DFT results

[DFT (r2SCAN)] monoclinic Tl2Sn2TaO5 [P21/c]: volume = 17.5 Å³ per atom
[r²SCAN+rVV10] triclinic CuWF8 [P-1]: volume = 14.0 Å³ per atom
[DFT-PBEsol] Ca2Nb2O6F [Fd-3m]: volume = 12.4 Å³ per atom; vs observed: volume = 12.95 Å³/atom (diffraction)
[DFT (r2SCAN)] monoclinic TcNiSi2 [P21]: volume = 12.3 Å³ per atom
[r²SCAN+rVV10] monoclinic Sc2Sn2O5 [P21/c]: volume = 15.4 Å³ per atom
[r²SCAN+rVV10] monoclinic Sb2F7 [P21/m]: volume = 14.8 Å³ per atom
[r²SCAN+rVV10] monoclinic Ga2SnO3 [Pm]: volume = 13.5 Å³ per atom
[r²SCAN+U] triclinic Hf2TiO5 [P1]: volume = 12.1 Å³ per atom
[DFT (r2SCAN)] trigonal Ag3Al7O12 [P-31m]: volume = 10.1 Å³ per atom
[r²SCAN+U] CuFeO2 [I-42d]: volume = 11.7 Å³ per atom; vs observed: CuFeO2 (R-3m): volume = 11.41 Å³/atom (diffraction)
[r²SCAN+rVV10] SnWO3 [R3m]: volume = 15.1 Å³ per atom
[r²SCAN+U] monoclinic La2CoIrO6 [P21/c]: volume = 12.6 Å³ per atom
[DFT (r2SCAN)] tetragonal Eu3Dy2Si3 [I4/mcm]: volume = 26.4 Å³ per atom
[r²SCAN+rVV10] monoclinic LiAlHO [Cm]: volume = 9.1 Å³ per atom
[DFT (r2SCAN)] triclinic K2Cd4MnO4(ClO4)(OH)8 [P-1]: volume = 12.8 Å³ per atom
[r²SCAN+U] Ni2Rh2O5 [Pba2]: volume = 10.1 Å³ per atom
[DFT (r2SCAN)] orthorhombic MgSc2O4 [Cmc21]: volume = 10.5 Å³ per atom
[r²SCAN+U+rVV10] monoclinic BiMnF6 [P21/m]: volume = 13.0 Å³ per atom
[DFT (r2SCAN)] Zr2(CN2)N2 [P-3m1]: volume = 12.6 Å³ per atom
[r²SCAN+rVV10] monoclinic MgV2Se4 [P21/m]: volume = 20.1 Å³ per atom
[r²SCAN+rVV10] tetragonal SrAg2F4 [I4/mmm]: volume = 14.5 Å³ per atom
[DFT (r2SCAN)] orthorhombic Fe5CoP3 [Amm2]: volume = 10.9 Å³ per atom
[DFT (r2SCAN)] hexagonal Hf4Ta3 [P6/mmm]: volume = 20.5 Å³ per atom
[DFT (r2SCAN)] triclinic CaNb4Pd2 [P1]: volume = 18.4 Å³ per atom